MnSn$_{2}$ (I4/mcm, tetragonal), +1.6% uniaxial deformation along [001] | v2-sregTM | net moment 0.73 μB/atom
CrCo$_{2}$Sn (Fm$\bar{3}$m, cubic), with the lattice vectors of CrRh$_{2}$Sn | vdW-DF-cx | net moment 1.02 μB/atom
UCo$_{2}$Si$_{2}$ (P4/nmm, tetragonal) | PET-OMat-S (machine-learned potential) | energy of formation -0.62 eV/atom
ZrVNi2Si4 (P4mm) | LDA | net moment 0.00 μB/atom
CO$_{2}$ (Pbcn, orthorhombic) | HSE06+D3 | volume 15.5 Å³/atom; vs measured: CO2 (Pa-3): volume 14.82 Å³/atom (150 K, diffraction)
Sn$_{5}$S$_{2}$Se$_{2}$Te (R3m, rhombohedral) | r²SCAN | calculated band gap 0.28 eV
RbYIn$_{2}$Br$_{6}$ (R3, rhombohedral), (10$\bar{1}$0) plane strained biaxially by +1.6% | HSE06 | calculated smallest direct gap 4.209 eV
Pt$_{5}$CuSi (P4/mmm, tetragonal) | HSE06 | energy of formation -0.44 eV/atom